PBEsol predicts that Hg3Pb3S4Te2 (P3m1) has an average volume per atom of 33.2 Å³/atom.
PET-OMat-S (machine-learned potential) predicts that InGa5B2As8 (R3m) has an average volume per atom of 21.9 Å³/atom.
PBEsol gives Co2Ni3Pt (P3m1) ((0001) in-plane biaxial strain of -3.6%) an average volume per atom of 10.9 Å³/atom.
vdW-DF3-opt2 predicts that NiO6Y2Zn (C2/m) has an average volume per atom of 10.8 Å³/atom.
SevenNet-0+D3(BJ) (machine-learned potential) gives C12H12S4 (P21/c) (at 8 GPa) an average volume per atom of 7.7 Å³/atom. Experimentally, C12H12S4 (P21/c) at ambient pressure has a volume of 10.66 Å³/atom (296 K, diffraction).
MACE-MPA-0+D3(BJ) (machine-learned potential) predicts that wolframite-type GaTaO4 (P2/c) (+1% biaxial strain in the (001) plane) has an average volume per atom of 10.9 Å³/atom.
r²SCAN predicts that Ni (Pm-3n) has an average volume per atom of 10.7 Å³/atom. Measurements on Ni (Fm-3m) find a volume of 10.94 Å³/atom (293 K, diffraction).
PBEsol gives ScAgNiGa (P63mc) an average volume per atom of 16.0 Å³/atom.
rev-vdW-DF2 gives Pd2S3 (R-3m) (at 4.5 GPa) an average volume per atom of 16.2 Å³/atom.
HSE06 predicts that Nb6Re7 (R-3m) has an average volume per atom of 16.6 Å³/atom.
HSE12s predicts that Cu2Pb4VZr (P4mm) (remark: doubtful) has an average volume per atom of 21.7 Å³/atom.
r²SCAN predicts that Mn2Fe2PdPt5Ni6 (Fmm2) has an average volume per atom of 13.1 Å³/atom.
PBEsol predicts that Cl5NiTl2 (I4mm) has an average volume per atom of 26.6 Å³/atom.
HSE06 gives Hg4PbSe5 (I-4m2) an average volume per atom of 31.5 Å³/atom.
rVV10 gives Br3C3N3 (C2/c) an average volume per atom of 18.4 Å³/atom.
PET-OMat-S+D3(BJ) (machine-learned potential) gives C26H34N4 (P-1) (at 3 GPa) an average volume per atom of 6.9 Å³/atom. In the lab, C26H34N4 (P-1) at ambient pressure shows a volume of 8.30 Å³/atom (173 K, diffraction).
r²SCAN gives Pb2SeTe (Imma) an average volume per atom of 32.2 Å³/atom.
PBEsol gives In3Al2N2As3 (R3m) (+2.4% biaxial strain in the (0001) plane) an average volume per atom of 21.2 Å³/atom.
PBEsol predicts that GeNi2Si (P21/m) ((001) in-plane biaxial strain of +1%) has an average volume per atom of 12.6 Å³/atom.
r²SCAN predicts that manganese(II) oxide (Cm) (at 4 GPa) has an average volume per atom of 12.4 Å³/atom. In the lab, MnO (Fm-3m) at ambient pressure shows a volume of 10.98 Å³/atom (diffraction).
WC predicts that CdVF6 (Fm-3m) (no spin) has an average volume per atom of 16.6 Å³/atom.
PBEsol gives Cd2Mg2SeTe3 (Amm2) an average volume per atom of 32.0 Å³/atom.
r²SCAN predicts that C3SiZr8 (R-3m) (at 12 GPa) has an average volume per atom of 17.2 Å³/atom.
PBEsol gives PtAg3Cu4 (Pmm2) (+0.75% biaxial strain in the (010) plane) an average volume per atom of 13.9 Å³/atom.